Calculated properties

When fluorite-type CoSi₂ in Fm3̄m is calculated with PBE, the elastic constant C44 is 86.43 GPa. When CoSi2 (Fm-3m) is measured, the C44 is 84 GPa (single crystal, 298 K, ultrasonic). When YAlN₂ in P3m1 is calculated with SevenNet-0 (machine-learned potential), the elastic constant C44 is 22.79 GPa, the polycrystalline Poisson's ratio ν (Hill average) is 0.379, the longitudinal sound speed in the polycrystalline material is 6.262 km/s, the transverse elastic wave velocity in the polycrystal is 2.760 km/s and the θD from the mean sound velocity is 377.8 K. We ran SevenNet-l3i5 (machine-learned potential) on MoCo2Al in P4/mmm (remark: doubtful: the cell is unstable against strain in DFT) and found that its elastic constant C44 is 85.76 GPa, its polycrystalline Poisson's ratio ν (Hill average) is 0.435, its longitudinal sound speed in the polycrystalline material is 5.879 km/s, its transverse elastic wave velocity in the polycrystal is 1.995 km/s and its θD from the mean sound velocity is 291.5 K. When MgZr₃ in Pm3̄m is calculated with PBE, the elastic constant C44 is 50.44 GPa, the polycrystalline Poisson's ratio ν (Hill average) is 0.285, the longitudinal sound speed in the polycrystalline material is 4.972 km/s, the transverse elastic wave velocity in the polycrystal is 2.727 km/s and the θD from the mean sound velocity is 319.3 K. When HfTaGe₂ in P4/mmm is calculated with MACE-MPA-0 (machine-learned potential), the elastic constant C44 is 23.31 GPa, the polycrystalline Poisson's ratio ν (Hill average) is 0.332, the longitudinal sound speed in the polycrystalline material is 4.206 km/s, the transverse elastic wave velocity in the polycrystal is 2.111 km/s and the θD from the mean sound velocity is 265.6 K. We ran PET-OMAD-S (machine-learned potential) on Zr₅HfCN₅ in P3m1 and found that its elastic constant C44 is 175.5 GPa. When HfZrGe2O8 in I-4m2 is calculated with SevenNet-0+D3(BJ) (machine-learned potential), the elastic constant C44 is 73.17 GPa, the polycrystalline Poisson's ratio ν (Hill average) is 0.321, the longitudinal sound speed in the polycrystalline material is 6.966 km/s, the transverse elastic wave velocity in the polycrystal is 3.576 km/s and the θD from the mean sound velocity is 522.7 K. When Ta in Im3̄m is calculated with PW91, the elastic constant C44 is 70.78 GPa, the polycrystalline Poisson's ratio ν (Hill average) is 0.356, the longitudinal sound speed in the polycrystalline material is 4.118 km/s, the transverse elastic wave velocity in the polycrystal is 1.947 km/s and the θD from the mean sound velocity is 247.6 K. Experiment gives it a C44 of 81.8 GPa (bcc, single crystal, 300 K, adiabatic), a Poisson's ratio of 0.35 (annealed), a longitudinal speed of sound of 4.113 km/s (298 K, quasi-isotropic), a transverse speed of sound of 2.09 km/s and a Debye temperature of 240 K (low-temperature value). We ran MACE-MPA-0 (machine-learned potential) on In₂AlP₂As in I4̄m2 (using the In₂GaP₂As cell parameters) and found that its elastic constant C44 is 41.07 GPa, its polycrystalline Poisson's ratio ν (Hill average) is 0.306, its longitudinal sound speed in the polycrystalline material is 5.062 km/s, its transverse elastic wave velocity in the polycrystal is 2.674 km/s and its θD from the mean sound velocity is 302.1 K. We ran PET-OMat-S (machine-learned potential) on Mg₄Cd₄S₅Se₃ in R3m and found that its elastic constant C44 is 14.64 GPa, its polycrystalline Poisson's ratio ν (Hill average) is 0.349, its longitudinal sound speed in the polycrystalline material is 4.382 km/s, its transverse elastic wave velocity in the polycrystal is 2.111 km/s and its θD from the mean sound velocity is 238.5 K. When Ga₅AlAs₅Bi in P3m1 is calculated with GFN1-xTB (tight binding), the elastic constant C44 is 18.72 GPa, the polycrystalline Poisson's ratio ν (Hill average) is 0.296, the longitudinal sound speed in the polycrystalline material is 4.030 km/s, the transverse elastic wave velocity in the polycrystal is 2.168 km/s and the θD from the mean sound velocity is 244.2 K. When HfZrCN in P4/mmm is calculated with PET-MAD-S 1.6 (machine-learned potential), the elastic constant C44 is 139.0 GPa, the polycrystalline Poisson's ratio ν (Hill average) is 0.197, the longitudinal sound speed in the polycrystalline material is 6.532 km/s, the transverse elastic wave velocity in the polycrystal is 4.011 km/s and the θD from the mean sound velocity is 570.2 K. We ran MACE-MPA-0 (machine-learned potential) on KLaRu2Se6 in P4/mmm and found that its elastic constant C44 is 6.62 GPa. We ran SevenNet-l3i5 (machine-learned potential) on ZrCd2 in P63/mmc and found that its elastic constant C44 is 17.55 GPa. We ran MACE-MPA-0 (machine-learned potential) on Rh₃Pb₂Te₂ in R3̄m and found that its elastic constant C44 is 33.45 GPa, its polycrystalline Poisson's ratio ν (Hill average) is 0.290, its longitudinal sound speed in the polycrystalline material is 3.193 km/s, its transverse elastic wave velocity in the polycrystal is 1.737 km/s and its θD from the mean sound velocity is 204.4 K. We ran rigid-ion Morse (force field) on BaGeO₃ in P6₃mc (remark: doubtful) and found that its elastic constant C44 is 0.55 GPa and its polycrystalline Poisson's ratio ν (Hill average) is 0.373. When Al₃NP₂ in P3m1 is calculated with MACE-MPA-0 (machine-learned potential), the elastic constant C44 is 36.31 GPa, the polycrystalline Poisson's ratio ν (Hill average) is 0.326, the Vickers hardness predicted by an empirical model is 5.928 GPa, the longitudinal sound speed in the polycrystalline material is 7.760 km/s, the transverse elastic wave velocity in the polycrystal is 3.940 km/s and the θD from the mean sound velocity is 509.6 K. We ran PET-OMat-S (machine-learned potential) on Ba2TiTaO6 in P4/mmm and found that its elastic constant C44 is 94.44 GPa, its polycrystalline Poisson's ratio ν (Hill average) is 0.246, its longitudinal sound speed in the polycrystalline material is 6.282 km/s, its transverse elastic wave velocity in the polycrystal is 3.646 km/s and its θD from the mean sound velocity is 503.4 K. We ran SevenNet-0 (machine-learned potential) on Pb₂SeTe in R3̄m and found that its elastic constant C44 is 32.44 GPa, its polycrystalline Poisson's ratio ν (Hill average) is 0.287, its longitudinal sound speed in the polycrystalline material is 2.963 km/s, its transverse elastic wave velocity in the polycrystal is 1.620 km/s and its θD from the mean sound velocity is 168.1 K. We ran PET-MAD-S 1.6 (machine-learned potential) on TlGaF₄ in I4̄m2 and found that its elastic constant C44 is 13.19 GPa. We ran SevenNet-l3i5 (machine-learned potential) on Ba2HfMnO6 in P4/mmm (remark: not the ground state) and found that its elastic constant C44 is 90.59 GPa. We ran CHGNet 0.3.0 (machine-learned potential) on CrNbSe2O10 in P4 and found that its elastic constant C44 is 23.64 GPa, its polycrystalline Poisson's ratio ν (Hill average) is 0.172, its longitudinal sound speed in the polycrystalline material is 4.081 km/s, its transverse elastic wave velocity in the polycrystal is 2.570 km/s and its θD from the mean sound velocity is 357.5 K. When HfZrTi₂Re₈ in P3m1 is calculated with PET-OMat-S (machine-learned potential), the elastic constant C44 is 44.13 GPa. When K₂TaBiO₆ in P4/mmm is calculated with PBE, the elastic constant C44 is 70.97 GPa, the polycrystalline Poisson's ratio ν (Hill average) is 0.184, the longitudinal sound speed in the polycrystalline material is 5.950 km/s, the transverse elastic wave velocity in the polycrystal is 3.704 km/s and the θD from the mean sound velocity is 502.5 K. We ran MACE-MPA-0 (machine-learned potential) on NiAl₅ in R3̄c and found that its elastic constant C44 is 16.40 GPa. We ran SevenNet-0 (machine-learned potential) on B₂PAs in P4̄m2 and found that its elastic constant C44 is 81.82 GPa, its polycrystalline Poisson's ratio ν (Hill average) is 0.320, its Vickers hardness predicted by an empirical model is 8.992 GPa, its longitudinal sound speed in the polycrystalline material is 7.378 km/s, its transverse elastic wave velocity in the polycrystal is 3.800 km/s and its θD from the mean sound velocity is 541.0 K. When wurtzite InN in P6₃mc is calculated with PBE+D3(BJ) (remark: doubtful), the elastic constant C44 is 46.18 GPa, the polycrystalline Poisson's ratio ν (Hill average) is 0.323, the Vickers hardness predicted by an empirical model is 7.905 GPa, the longitudinal sound speed in the polycrystalline material is 5.417 km/s, the transverse elastic wave velocity in the polycrystal is 2.768 km/s and the θD from the mean sound velocity is 369.1 K. In the lab, it shows a Vickers hardness of 11.2 GPa and a Debye temperature of 660 K (wurtzite, calorimetric, calorimetry). In the lab, InN (P63mc) shows a C44 of 55 GPa (film, grazing-incidence inelastic x-ray scattering). When FeNiSn₂ in P6/mmm is calculated with PET-OMat-S (machine-learned potential), the elastic constant C44 is 47.86 GPa, the polycrystalline Poisson's ratio ν (Hill average) is 0.292, the longitudinal sound speed in the polycrystalline material is 4.418 km/s, the transverse elastic wave velocity in the polycrystal is 2.393 km/s and the θD from the mean sound velocity is 304.5 K. We ran PBEsol on Sr₃Ga in Fm3̄m and found that its elastic constant C44 is 11.86 GPa and its polycrystalline Poisson's ratio ν (Hill average) is 0.355. We ran PBE on rock-salt TiN and found that its elastic constant C44 is 167.7 GPa, its polycrystalline Poisson's ratio ν (Hill average) is 0.224, its longitudinal sound speed in the polycrystalline material is 9.950 km/s, its transverse elastic wave velocity in the polycrystal is 5.936 km/s and its θD from the mean sound velocity is 920.8 K. Experimentally, it has a C44 of 163 GPa (cubic), a Poisson's ratio of 0.19 (polycrystal, 298 K), a longitudinal speed of sound of 9.4 km/s (Brillouin scattering), a transverse speed of sound of 5.72 km/s (Brillouin scattering) and a Debye temperature of 636 K (B1, calorimetric, computed per mole of metal atoms only, low-temperature specific heat). When NbBi in I4₁md is calculated with PBE (remark: doubtful), the elastic constant C44 is 37.26 GPa and the polycrystalline Poisson's ratio ν (Hill average) is 0.336. We ran MACE-MPA-0 (machine-learned potential) on Ca₂TiSnO₆ in P4/mmm and found that its elastic constant C44 is 82.16 GPa, its polycrystalline Poisson's ratio ν (Hill average) is 0.269, its longitudinal sound speed in the polycrystalline material is 8.034 km/s, its transverse elastic wave velocity in the polycrystal is 4.514 km/s and its θD from the mean sound velocity is 642.9 K.